DFT-r2SCAN predicts that an atomically thin sheet of SnPt2S6 has a formation enthalpy of -0.48 eV per atom. DFT-PBE gives Hf3B2 (P63/mmc) a density of 10.86 g/cm3, a mean nearest-neighbour distance of 2.335 angstrom, an a-axis lattice constant of 3.387 angstrom, a unit-cell edge length c of 17.15 angstrom and an avg. NN distance at the B site (6 neighbors) of 2.373 angstrom. AM05 gives tetragonal AlNbO4 (aluminum niobate) (P-4m2) a min. optical phonon freq. at Γ (imag. as negative) of 24.40 cm⁻¹. DFT-PBEsol predicts that monoclinic InGa5N6 (Cm) has a d_min(Ga–first shell) of 1.917 angstrom and a maximum first-shell bond length around gallium of 1.992 angstrom. WC predicts that SiO2 (P6222) has a calculated band-gap energy of 5.68 eV. In experiments on SiO2 (phase not stated), the band gap is 9.0 eV (300 K). SCAN gives B2 NiMn a magnetic moment per atom of 0.00 μ_B/atom. DFT-PBE predicts that Hf3Al3C5 (P63/mmc) (at 4 GPa) has a DOS near EF (about ±0.4 eV) of 0.082 states/eV per atom. DFT-PBEsol predicts that rocksalt titanium nitride has a mean atomic volume of 9.3 Å³/atom. Experimentally, TiN (Fm-3m) has a volume of 9.49 Å³/atom (diffraction).